First-principles data

HSE06 run on rock-salt barium monotelluride (Fm-3m, no. 225) finished: calculated band gap = 2.34 eV
r2SCAN run on ZnLu (Pm-3m, no. 221), on the lattice of ZrZn finished: electron-phonon coupling constant λ = 0.462, electrons' mean free path at 300 K = 4.282 nm
r2SCAN run on ordered Mg0.125Zn0.875O (P3m1, no. 156) (remark: without LO-TO splitting) finished: highest zone-center phonon frequency = 557 cm⁻¹
SevenNet-l3i5 (machine-learned potential) run on Al3GaBP5 (R3m, no. 160) finished: elastic constant C44 = 37.39 GPa, Poisson's ratio (Hill average) = 0.316, Vickers hardness (empirical estimate) = 5.051 GPa, longitudinal speed of sound in a polycrystal = 6.685 km/s, transverse speed of sound in a polycrystal = 3.471 km/s, elastic Debye temperature = 434.0 K
PBEsol run on NiSi2 (Fm-3m), +3.6% biaxial strain in the (111) plane, other dimensions held finished: resistivity at 300 K = 12.1 μΩ cm [lab value: unstrained NiSi2 (Fm-3m): resistivity = 50 μΩ cm]
r²SCAN+rVV10 run on antiperovskite tetramanganese nitride, +1.5% uniaxial strain along [001], other dimensions held finished: net magnetic moment = 2.83 μB per atom [lab value: unstrained Mn4N (Pm-3m): saturation moment per atom = 0.2 μB (0 K)]
PET-MAD-S 1.6 (machine-learned potential) run on ordered Sr1.75Ca0.25As (R3m, no. 160), on the lattice of Sr7CaP4 finished: lowest optical phonon at the zone centre (negative if imaginary) = 54.17 cm⁻¹
r2SCAN run on ScRbTe2 (P63/mmc, no. 194) finished: hole mass (harmonic mean over directions) = 0.368 m_e
r2SCAN run on Na2PbGeTe3Se (Cm) finished: formation energy = -0.64 eV per atom
r2SCAN run on LuMgNO (P4/mmm), +3% biaxial strain in the (110) plane (remark: doubtful: two programs disagree under PBEsol) finished: mean electronic relative permittivity = 5.788, long-wavelength refractive index (mean over directions) = 2.406
HSE06 run on Cd2RaSb2 (P-3m1, no. 164), at 6 GPa finished: calculated smallest direct gap = 0.828 eV
r2SCAN run on pyroxene-type GaBiO3 finished: lattice constant a = 5.432 Å, lattice constant b = 5.141 Å, lattice constant c = 9.968 Å, density = 7.796 g/cm³, mean distance to the nearest neighbour = 1.917 Å, shortest distance from Ga to its first shell of neighbours = 1.848 Å [lab value: a = 5.416, b = 5.133, c = 9.937 Å (time-of-flight neutron powder diffraction, on the paper's own axes)]
DD-r²SCANH run on Cd2MgS3 (Immm, no. 71), +4.5% shear strain between [010] and [001] finished: calculated smallest direct gap = 1.968 eV
r2SCAN run on palladium(IV) fluoride (PdF4) (Fdd2, no. 43) finished: lattice constant a = 9.160 Å, lattice constant b = 9.425 Å, density = 4.845 g/cm³, mean distance to the nearest neighbour = 1.884 Å, shortest distance from Pd to its first shell of neighbours = 1.844 Å, longest distance from Pd to its first shell of neighbours = 2.023 Å [lab value: a = 9.37 Å (296 K, X-ray powder diffraction, on the paper's own axes)]
r2SCAN run on Ga2Ba3O6 (I4/mmm, no. 139) finished: calculated smallest direct gap = 1.962 eV
r2SCAN run on Ga4P3As (R-3m) (remark: without LO-TO splitting) finished: highest zone-center phonon frequency = 258 cm⁻¹
rVV10 run on ordered Hf0.6Zr0.4S1.2Se0.8 (P3m1, no. 156), at 2 GPa finished: lowest optical phonon at the zone centre (negative if imaginary) = 17.02 cm⁻¹
PET-OMat-S (machine-learned potential) run on InAgNi (F-43m, no. 216) finished: volume = 18.9 Å³ per atom
r²SCAN0 run on Sn3Cd2HgTe6 (P3m1) finished: calculated band gap = 1.43 eV
r²SCAN+D3(BJ) run on ordered BCl0.5Br2.5 (Pm, no. 6), at 2 GPa (remark: without LO-TO splitting) finished: highest zone-center phonon frequency = 895 cm⁻¹
HSE06+D3 run on Se2S (C2, no. 5), +0.5% biaxial strain in the (010) plane finished: calculated band gap = 2.49 eV
HSE06 run on CsCl-type HfCo (remark: not the ground state) finished: volume = 16.5 Å³ per atom [lab value: volume = 15.84 Å³/atom (diffraction)]
r2SCAN run on Sn2Si4GeC (Cmm2, no. 35) finished: volume = 20.7 Å³ per atom
HSE06 run on AgAuSc2 (P4/mmm, no. 123) finished: density of states within about 0.2 eV of the Fermi level = 0.546 states/eV per atom, mean Fermi velocity = 6.342 10⁵ m/s
BEEF-vdW run on anticotunnite dilithium sulfide finished: formation energy = -1.37 eV per atom [lab value: Li2S (Fm-3m): formation enthalpy = -441.4 kJ/mol (298.15 K)]
r2SCAN run on moganite (SiO2) (C2/c) finished: static dielectric constant = 4.4 [lab value: SiO2 (amorphous): static permittivity = 3.9 (298 K)]
HSE12s run on Sn2PbCd3Se4Te2 (C2, no. 5) (remark: doubtful) finished: hole mass (harmonic mean over directions) = 0.188 m_e
r²SCAN-L run on caesium hexachloroniobate(V) (CsNbCl6) (R-3, no. 148), at 6 GPa finished: volume = 23.3 Å³ per atom
B3LYP run on Al5NP4 (Imm2, no. 44) finished: calculated band gap = 1.92 eV
PBEsol run on AgLuFr2Br6 (Fm-3m, no. 225), +0.75% uniaxial strain along [110] finished: static dielectric constant = 10.6
HISS run on ordered PbSe0.5Te0.5 (Pmm2, no. 25), +1.6% uniaxial strain along [010] finished: calculated band gap = 0.89 eV [lab value: unstrained PbSe0.5Te0.5 (alloy, Fm-3m): band gap = 0.3 eV (300 K, optical gap)]
HSE06 run on Zn2BeHgS2Se2 (P2, no. 3) finished: volume = 21.2 Å³ per atom